Simulation summary

* Cu2InGaTe4 (I-42m): r2SCAN modulus of elasticity in shear 25 GPa, modulus of elasticity 64 GPa
* (NO<sub>2</sub>)PtF<sub>6</sub> (Cmmm, No. 65): r2SCAN first peak position above the first inflection point 0.5 eV
* Ni5ZrO4(BO3)2 (Pmc21): r2SCAN+U V/N 9.9 Å3/atom
* SmAg3Se3 (R-3, #148): r2SCAN formation enthalpy -0.86 eV per atom
* TlMoF<sub>4</sub> (thallium molybdenum fluoride) (C2/c, No. 15): r2SCAN+U bulk modulus B 30 GPa
* SmVO<sub>4</sub> (samarium vanadium oxide) (I4<sub>1</sub>/amd, No. 141): r2SCAN formation enthalpy -3.28 eV per atom
* Mg2OS (Pmmn): DD-r2SCANH E<sub>g</sub>^dir − E<sub>g</sub> (DD-r2SCANH) 0.01 eV
* zircon-type ScVO4 (I41/amd), temperature: 300, mass of: Sc, mass: 88.9: Boltzmann equation in r2SCAN, with Sc's mass set to 88.9 coherence fraction κ<sub>C</sub>/(κ<sub>P</sub> + κ<sub>C</sub>) at room temperature from r2SCAN BTE calculations with one element's mass modified 18.39 %, four-phonon contribution to the total scattering rate of heat-carrying phonons at room temperature with one element's mass modified (BTE, r2SCAN) 14.0 %, mean free path above which phonons carry half of the heat at room temperature (Boltzmann transport equation, r²SCAN, altered mass for one element) 3.0 nm, BTE-calculated LTC along the a axis at room temperature using r2SCAN with one element assigned a different mass 3.28 W/(m K), b-direction κ<sub>ph</sub> at room temperature from the Peierls–Boltzmann equation at the r²SCAN level, with one element assigned a different atomic mass 3.28 W/(m K), r²SCAN Boltzmann transport lattice thermal conductivity κ<sub>lat</sub> along c at room temperature with an artificial mass for one element 3.22 W/(m K)
* Al<sub>4</sub>CO<sub>4</sub> (Cmc2<sub>1</sub>, No. 36), temperature: 300, grain: 2000: HSE06 HSE06 lattice thermal conductivity κ<sub>lat</sub> in the c direction at room temperature from the phonon Boltzmann equation 47.07 W/(m K)
* W6Mo (R-3), (40-41) surface: r2SCAN E<sub>surf</sub> 3.82 J/m^2
* intermetallic Cu<sub>4</sub>Zn<sub>3</sub>Ga<sub>2</sub> (P4/mmm, No. 123): r2SCAN theoretical density 8.12 g/cm^3, energy above the convex hull of competing phases 24 meV per atom, atomization energy per atom 2.95 eV per atom, density of states at the Fermi energy 0.23 per eV per atom
* intermetallic Mo<sub>5</sub>Cr<sub>11</sub> (Pm, No. 6), spin-unpolarized: r2SCAN+rVV10 theoretical density 8.59 g/cm^3, atomization energy per atom 4.18 eV per atom, density of states at the Fermi energy 0.559 per eV per atom
* BSb (F-43m, No. 216): r2SCAN total magnetic moment per atom 0.00 μ_B/atom
* CdSn<sub>2</sub>Sb<sub>2</sub> (cadmium tin antimonide) (R-3m, No. 166), (0001) surface plane: r2SCAN+rVV10 workfunction 4.92 eV
* PbSnO<sub>3</sub> (lead tin oxide) (R-3, No. 148): HSE06+D3 calculated E<sub>g</sub> 4.16 eV [experimental value: PbSnO3 (Fd-3m): band gap 2.8 eV (powder, UV-vis diffuse reflectance)]
* NdPd2O4 (I41/a, #88), (112) facet: r2SCAN E<sub>surf</sub> 1.57 J/m^2